Computed values

We ran HSEsol on rock-salt lead(II) selenide and found that its atomic volume is 28.3 Å^3/atom. Measurements on it find a volume of 28.71 Å³/atom (diffraction).
We ran DFT-LDA on rock-salt zinc(II) oxide (-1% uniaxial strain along [001]) and found that its atomic volume is 9.3 Å^3/atom. In the lab, unstrained ZnO (P63mc) shows a volume of 11.90 Å³/atom (293 K, diffraction).
We ran GFN1-xTB (tight binding) on SnGe4 in Imma, #74 (-1.2% biaxial strain in the (100) plane) and found that its atomic volume is 25.5 Å^3/atom.
When TiRhAg2 in I4/mmm, #139 (at 1.5 GPa) is calculated with DFT (PBEsol), the atomic volume is 15.1 Å^3/atom.
When SnGeSb2S5 in R3m, #160 is calculated with r2SCAN+rVV10, the atomic volume is 24.2 Å^3/atom.
We ran DFT-LDA on silicon carbide (SiC) in Imm2, #44 (+3% biaxial strain in the (001) plane) and found that its atomic volume is 11.7 Å^3/atom. In experiments on unstrained SiC (27-layer polytype, R3m), the volume is 10.34 Å³/atom (diffraction).
We ran HSE06 hybrid DFT on BaSrAgBi in F-43m (at 4 GPa) and found that its atomic volume is 31.7 Å^3/atom.
We ran MACE-MPA-0 (machine-learned potential) on MoAlGe in P3_212, #153 and found that its atomic volume is 15.2 Å^3/atom.
We ran OFR2 on InAl3PSb3 in R3m, #160 and found that its atomic volume is 28.1 Å^3/atom.
When LaFe2Si in R-3m, #166 is calculated with r2SCAN meta-GGA, the atomic volume is 18.8 Å^3/atom.
We ran rVV10 on PbSnSe2 in P4/mmm, #123 and found that its atomic volume is 29.7 Å^3/atom.
When LiCd2InSe4 in I-42m, #121 is calculated with PET-MAD-S 1.6+D3(BJ) (machine-learned potential), the atomic volume is 27.0 Å^3/atom.